First-principles data

LiRhS2 (P3m1) by r2SCANh -> mean atomic volume 17.0 Å^3/atom
triclinic BiCu₂InTe₄ (P1, triclinic) by r2SCAN+rVV10 -> mean atomic volume 29.5 Å^3/atom
tetragonal Co₅Al₂Te₃ (P4/nmm, tetragonal) by r2SCAN+rVV10 -> mean atomic volume 17.8 Å^3/atom
rhombohedral Co₁₁Ni₂Ga₃ (R3̄m, rhombohedral) by r2SCAN -> mean atomic volume 11.4 Å^3/atom
Au2Sc2SnS4 (P-3m1) by r2SCAN+rVV10 -> mean atomic volume 20.9 Å^3/atom
tetragonal Co₂Pd₁₁In₃S₂ (I4/mmm, tetragonal) by r2SCAN -> mean atomic volume 15.3 Å^3/atom
orthorhombic NbFeSi (Pnma, orthorhombic) by r2SCAN -> mean atomic volume 13.9 Å^3/atom
monoclinic Y₄B (P2/m, monoclinic) by r2SCAN -> mean atomic volume 27.5 Å^3/atom
Mg2Mn3Si (C2) by r2SCAN -> mean atomic volume 16.0 Å^3/atom
tetragonal TbTe (P4/nmm, tetragonal) by r2SCAN -> mean atomic volume 29.2 Å^3/atom [measured: TbTe (Fm-3m): volume 28.51 Å³/atom (diffraction)]
Ti2RhCu2Ge2Si2 (Pmmn) by r2SCAN -> mean atomic volume 14.9 Å^3/atom
hexagonal Ti₂AlN (P6₃/mmc, hexagonal) by HSE06 -> mean atomic volume 12.9 Å^3/atom
hexagonal Ti₃Se₄ (P6₃/m, hexagonal) by r2SCAN -> mean atomic volume 21.8 Å^3/atom
monoclinic MoSe₃ (P2, monoclinic) by r2SCAN+rVV10 -> mean atomic volume 24.0 Å^3/atom
rhombohedral PbY₂ZrO₆ (R3, rhombohedral) by r2SCAN -> mean atomic volume 14.6 Å^3/atom
tetragonal LaMn₃AlN₄ (P4/mmm, tetragonal) by r2SCAN -> mean atomic volume 11.5 Å^3/atom
monoclinic Zr₂W₃B₃ (P2/m, monoclinic) by r2SCAN -> mean atomic volume 13.3 Å^3/atom
tetragonal V₂Ni₂In (P4/mbm, tetragonal) by r2SCAN -> mean atomic volume 13.9 Å^3/atom
triclinic ZnGaSi₂P₄ (P1, triclinic) by r2SCAN+rVV10 -> mean atomic volume 19.3 Å^3/atom
tetragonal InW₂N₅ (P4₂/mnm, tetragonal) by r2SCAN -> mean atomic volume 14.7 Å^3/atom
trigonal Ba₂Zn₄Mn₂As₂Te₅ (P3̄m1, trigonal) by r2SCAN+rVV10 -> mean atomic volume 28.8 Å^3/atom
1T-TiS₂ by rev-vdW-DF2 -> mean atomic volume 18.8 Å^3/atom [measured: volume 19.14 Å³/atom (diffraction)]
Ni2Pd5Cu4Au (P4/mmm) by PBEsol -> mean atomic volume 13.1 Å^3/atom
Be7Si2O11 (Pna21) by r2SCAN -> mean atomic volume 8.1 Å^3/atom
triclinic RuNb₂O₇ (P1, triclinic) by r2SCAN+rVV10 -> mean atomic volume 11.5 Å^3/atom
trigonal AuGeNbO₅ (P3, trigonal) by r2SCAN -> mean atomic volume 12.0 Å^3/atom
NaMgIrH6 (P4/nmm) by r2SCAN -> mean atomic volume 9.1 Å^3/atom
tetragonal Ag₂HgGeTe₄ (I4̄, tetragonal) by r2SCAN+rVV10 -> mean atomic volume 31.7 Å^3/atom
Ta3SiBi2 (P1), no spin by r2SCAN+rVV10 -> mean atomic volume 23.1 Å^3/atom
hexagonal Ti₆Sn₅ by r2SCAN -> mean atomic volume 19.3 Å^3/atom [measured: volume 19.16 Å³/atom (diffraction)]
trigonal Na₃Os₅Pb₂ (P3̄m1, trigonal) by r2SCAN -> mean atomic volume 21.6 Å^3/atom
cubic Ta₃MoMn₄ (Im3̄m, cubic) by r2SCAN -> mean atomic volume 13.9 Å^3/atom